Formula & Space group & Case & Functional & Remark & Result & observed \\
\hline
Li5GaSe4 & I-42m & - & hybrid DFT (HSE06) & - & net magnetic moment μ 0.00 μB per atom & - \\
Mn2FeO6 & Pc & - & r2SCAN+U & - & average volume per atom 9.3 Å^3/atom & - \\
murdochite-type Ni6MnO8 & - & - & r2SCAN+U & - & G 96 GPa; E 245 GPa & - \\
NaLi2AlF6 & P-1 & - & hybrid DFT (HSE06) & - & theoretical E_gap 10.37 eV & - \\
Li4O(SO4) & C2 & - & r2SCANh & - & average volume per atom 10.5 Å^3/atom & - \\
Y2Co15Cu2 & C2/m & - & DFT (r2SCAN) & - & average volume per atom 12.7 Å^3/atom & - \\
CsRuO2 & I-42d & - & DFT (r2SCAN) & - & theoretical E_gap 0.00 eV & - \\
cubic Laves phase TmAl2 & - & - & DFT (r2SCAN) & - & calculated density 6.35 g/cc; signed distance to the hull of all other phases (positive above) -93 meV atom⁻¹; DOS at the Fermi level 0.60 per eV per atom & density 6.286 g/cm³ (X-ray density) \\
MnRhGe & Pnma & - & DFT (r2SCAN) & - & average volume per atom 14.9 Å^3/atom & MnRhGe (Ima2): volume 14.71 Å³/atom (diffraction) \\
Ti6PdSb & Pm-3 & - & DFT (r2SCAN) & - & net magnetic moment μ 0.00 μB per atom & - \\
Cs2MnCrO4 & Cmc21 & - & r2SCAN+rVV10 & the magnetic order is undecided & net magnetic moment μ 0.00 μB per atom & - \\
Ba8Sr4Au3 & P-3m1 & - & DFT (r2SCAN) & - & ΔHf -0.32 eV atom⁻¹ & - \\
3R-TaSe2 & - & - & rev-vdW-DF2 & - & calculated density 8.53 g/cc; DOS at the Fermi level 0.89 per eV per atom & density 8.6 g/cm³ (3R) \\
Sr2TiVO6 & P4/mmm & double counting: following, kelvin: 600 & PBEsol+DMFT at 600 K, paramagnetic & - & energy gap from paramagnetic DMFT 0.0 eV; effective mass enhancement from dynamical mean-field theory 1.9; γ_DMFT per f.u. 19.5 mJ/(mol K²); largest persistent on-site moment along one axis in the paramagnetic DMFT solution 0.6 μ_B; maximum DMFT instantaneous local moment √⟨m_z²⟩ 1.58 μ_B & - \\
NaCoAlH5 & P4/nmm & - & DFT (r2SCAN) & - & calculated density 2.97 g/cc; cohesive energy Ec 2.82 eV atom⁻¹ & - \\
LiGaSi2O6 clinopyroxene & C2/c & - & DFT (r2SCAN) & - & calculated density 3.74 g/cc; signed distance to the hull of all other phases (positive above) 13 meV atom⁻¹; cohesive energy Ec 5.79 eV atom⁻¹ & - \\